With AM05, we obtain for perovskite BaZrS$_3$(100) [No. 62] (10.8 Å film) an electron affinity (EA) of 4.70 eV. Calculations on rhombohedral ordered PbS$_{0.8}$Se$_{0.2}$ [No. 166] with DFT-PBEsol yield a formation enthalpy of -0.56 eV per atom. Calculations on orthorhombic Hf$_2$GeN$_4$ [No. 74] with DFT-PBE yield an average electron effective mass of 0.44 m₀. Calculations on neutral Sn on the Na site ($\mathrm{Sn_{Na}}$) in hexagonal NaSnP [No. 186] (24-atom cell) with DFT (r2SCAN) yield a theoretical largest energy gap near the Fermi level of 0.643 eV and a theoretical highest occupied to lowest unoccupied eigenvalue gap of 0.000 eV. In the lab, undoped NaSnP (P63mc) shows an optical gap of 0.95 eV (from a Tauc plot for an indirect gap, at an unstated temperature, by diffuse reflectance).